{"formula": "Ca2CoSbO6", "sg": "P21/c", "xc": "r2SCAN+U and HSE06", "high-frequency dielectric constant ε∞": 4.55, "ionic dielectric constant ε_ion": 15.3, "refractive index n": 2.13, "double refraction": 0.085, "sub-bandgap reflectance": 0.131, "electronic polarizability αe [Å³ per formula unit]": 15.0}
{"formula": "NiRhF6", "sg": "R-3", "xc": "r2SCAN+U and HSE06", "high-frequency dielectric constant ε∞": 3.16, "ionic dielectric constant ε_ion": 2.05, "refractive index n": 1.78, "double refraction": 0.041, "sub-bandgap reflectance": 0.079, "electronic polarizability αe [Å³ per formula unit]": 9.51}
{"formula": "Sr2Al(CO3)F5", "sg": "No. 14", "xc": "DFT-r2SCAN", "high-frequency dielectric constant ε∞": 2.30, "ionic dielectric constant ε_ion": 4.58, "refractive index n": 1.52, "double refraction": 0.083, "sub-bandgap reflectance": 0.042, "electronic polarizability αe [Å³ per formula unit]": 11.1, "experimental value": "refractive index = 1.527 (stenonite, monoclinic, at 589 nm, single value)"}
{"formula": "gold monosulfide", "sg": "No. 12", "xc": "r2SCAN and r2SCAN+rVV10", "high-frequency dielectric constant ε∞": 11.0, "ionic dielectric constant ε_ion": 0.64, "refractive index n": 3.32, "double refraction": 1.240, "sub-bandgap reflectance": 0.289, "electronic polarizability αe [Å³ per formula unit]": 7.92}
{"formula": "Mg2(AsO4)F", "sg": "Cc", "xc": "DFT-r2SCAN", "high-frequency dielectric constant ε∞": 2.65, "ionic dielectric constant ε_ion": 4.24, "refractive index n": 1.63, "double refraction": 0.027, "sub-bandgap reflectance": 0.057, "electronic polarizability αe [Å³ per formula unit]": 7.90}
{"formula": "rock salt lead selenide", "sg": "No. 225", "xc": "DFT-HSE06", "high-frequency dielectric constant ε∞": 16.6, "refractive index n": 4.08, "double refraction": 0.000, "sub-bandgap reflectance": 0.367, "electronic polarizability αe [Å³ per formula unit]": 11.6, "experimental value": "electronic permittivity = 25.2 (rock-salt), refractive index = 4.54 (NaCl-type, at 6000 nm)"}
{"formula": "palladium acetate", "sg": "No. 11", "xc": "r2SCAN and r2SCAN+rVV10", "remark": "has imaginary modes", "high-frequency dielectric constant ε∞": 2.78, "refractive index n": 1.67, "double refraction": 0.113, "sub-bandgap reflectance": 0.063, "electronic polarizability αe [Å³ per formula unit]": 14.4, "ωLO,max [1/cm]": 3181}
{"formula": "Ta2Rh2GaSb", "sg": "No. 122", "xc": "DFT-r2SCAN", "high-frequency dielectric constant ε∞": 18.4, "ionic dielectric constant ε_ion": 7.93, "refractive index n": 4.29, "double refraction": 0.001, "sub-bandgap reflectance": 0.387, "electronic polarizability αe [Å³ per formula unit]": 22.6}
{"formula": "Ag2MgGeS4", "sg": "No. 31", "xc": "DFT-r2SCAN", "high-frequency dielectric constant ε∞": 5.60, "ionic dielectric constant ε_ion": 2.36, "refractive index n": 2.37, "double refraction": 0.114, "sub-bandgap reflectance": 0.165, "electronic polarizability αe [Å³ per formula unit]": 25.8}
{"formula": "Ba2MnPdO6", "sg": "No. 166", "xc": "r2SCAN+U and HSE06", "remark": "has imaginary modes", "high-frequency dielectric constant ε∞": 6.76, "refractive index n": 2.60, "double refraction": 0.284, "sub-bandgap reflectance": 0.197, "electronic polarizability αe [Å³ per formula unit]": 21.0, "ωLO,max [1/cm]": 678}
{"formula": "beta-antimony tetroxide", "sg": "No. 15", "xc": "DFT-HSE06", "high-frequency dielectric constant ε∞": 4.58, "refractive index n": 2.14, "double refraction": 0.154, "sub-bandgap reflectance": 0.132, "electronic polarizability αe [Å³ per formula unit]": 5.02, "experimental value": "SbO2 (cervantite, Pna21): refractive index = 2 (at 589 nm, single value listed)"}
{"formula": "Lu2Cu(SO4)2(TeO3)2", "sg": "No. 2", "xc": "r2SCAN and HSE06", "high-frequency dielectric constant ε∞": 3.14, "ionic dielectric constant ε_ion": 5.67, "refractive index n": 1.77, "double refraction": 0.137, "sub-bandgap reflectance": 0.078, "electronic polarizability αe [Å³ per formula unit]": 29.3}
{"formula": "BaTe4O9", "sg": "No. 15", "xc": "DFT-r2SCAN", "high-frequency dielectric constant ε∞": 4.07, "ionic dielectric constant ε_ion": 13.9, "refractive index n": 2.02, "double refraction": 0.188, "sub-bandgap reflectance": 0.114, "electronic polarizability αe [Å³ per formula unit]": 29.0}
{"formula": "BaS3O9", "sg": "No. 4", "xc": "DFT-HSE06", "high-frequency dielectric constant ε∞": 2.37, "refractive index n": 1.54, "double refraction": 0.047, "sub-bandgap reflectance": 0.045, "electronic polarizability αe [Å³ per formula unit]": 15.3}
{"formula": "h-BN", "sg": "P63/mmc", "xc": "DFT-HSE06", "high-frequency dielectric constant ε∞": 3.80, "refractive index n": 1.95, "double refraction": 0.505, "sub-bandgap reflectance": 0.104, "electronic polarizability αe [Å³ per formula unit]": 2.05, "experimental value": "electronic permittivity = 4.95 (hexagonal, along a), refractive index = 1.952 (3-coordinated, at 589 nm, mean over crystal directions), size of the birefringence = 0.9 (hexagonal layered (hBN), single crystal, at 250 nm, optically negative, imaging spectroscopic ellipsometry)"}
{"formula": "SrTi4(AsO4)6", "sg": "R-3", "xc": "DFT-r2SCAN", "high-frequency dielectric constant ε∞": 3.73, "ionic dielectric constant ε_ion": 13.5, "refractive index n": 1.93, "double refraction": 0.005, "sub-bandgap reflectance": 0.101, "electronic polarizability αe [Å³ per formula unit]": 56.1}